Calculated properties

We ran DFT (PBEsol) on Pb3CdSTe3 (Amm2) and found that its average volume per atom is 31.4 Å^3/atom.

We ran r2SCAN meta-GGA on GeSi7 (Pm) and found that its average volume per atom is 20.4 Å^3/atom.

We ran r2SCAN meta-GGA on zinc-blende gallium antimonide (F-43m) (at 1.5 gigapascals) and found that its average volume per atom is 28.1 Å^3/atom.

When Ge1 Hf1 Ir1 Li1 (F-43m) is calculated with vdW-DF-cx, the average volume per atom is 15.1 Å^3/atom.

When Mg1 N2 V1 (R-3m) is calculated with r2SCAN+D3(BJ)-ATM, the average volume per atom is 9.0 Å^3/atom.

When Al1 Cd2 N4 P1 (Pmn2<sub>1</sub>) is calculated with r2SCAN meta-GGA, the average volume per atom is 12.1 Å^3/atom.

We ran r2SCAN+D3(BJ) on Bi2 O1 S2 (P4/nmm) (biaxially strained by -1.5% in the (110) plane) and found that its average volume per atom is 21.1 Å^3/atom.

We ran DFT (PBEsol) on Ga4 Hf1 Mo2 Ti5 (C2/m) (biaxially strained by +0.8% in the (001) plane) and found that its average volume per atom is 15.9 Å^3/atom.

We ran HSE06 hybrid DFT on NaLiSeO4 (I-4) and found that its average volume per atom is 15.0 Å^3/atom.

When Ag3 Au1 Pd1 Sn1 (P1) is calculated with r2SCAN meta-GGA, the average volume per atom is 17.6 Å^3/atom.

We ran vdW-DF2 on Ba1 In1 La1 Zn3 (P3m1) and found that its average volume per atom is 30.3 Å^3/atom.

When Ag1 Au2 Ca1 Zn2 (P-3m1) (biaxially strained by -3% in the (0001) plane) is calculated with DFT (PBEsol), the average volume per atom is 18.2 Å^3/atom.

When ReRh2 (Immm) is calculated with rev-vdW-DF2, the average volume per atom is 14.1 Å^3/atom.

When Ag1 Pd2 Pt1 (P4/mmm) is calculated with r2SCAN meta-GGA, the average volume per atom is 15.5 Å^3/atom.

We ran MS-B86bl on K1 Li1 O4 S1 (I-4) and found that its average volume per atom is 16.8 Å^3/atom. In experiments on K1 Li1 O4 S1 (P63), the volume is 14.12 Å³/atom (diffraction).

We ran DFT (PBEsol) on P1 S2 Y3 (Immm) and found that its average volume per atom is 20.9 Å^3/atom.

When Sb3O4Br (P4/mmm) is calculated with LAK, the average volume per atom is 17.4 Å^3/atom.

When Cs2 F6 Ga1 Na1 (Fm-3m) is calculated with vdW-DF-cx, the average volume per atom is 16.2 Å^3/atom.

We ran DFT (PBEsol) on CaTiF<sub>6</sub> (calcium hexafluorotitanate) (C2/m) and found that its average volume per atom is 17.4 Å^3/atom. When CaTiF6 (R-3m) is measured, the volume is 16.99 Å³/atom (diffraction).

When Be3 S7 Se1 Zn5 (P3m1) is calculated with PET-MAD-S 1.6 (machine-learned potential), the average volume per atom is 18.0 Å^3/atom.

When La1 O4 Sr1 (Cm) (biaxially strained by +2.25% in the (100) plane) is calculated with r2SCAN meta-GGA, the average volume per atom is 16.5 Å^3/atom.

When Na2CdS2 (P3m1) is calculated with PET-OMAD-S (machine-learned potential), the average volume per atom is 21.9 Å^3/atom.

When Y2GeSe (R-3m) is calculated with r2SCAN meta-GGA, the average volume per atom is 25.1 Å^3/atom.

We ran optPBE-vdW on Sr2CuZn (R3m) and found that its average volume per atom is 33.0 Å^3/atom.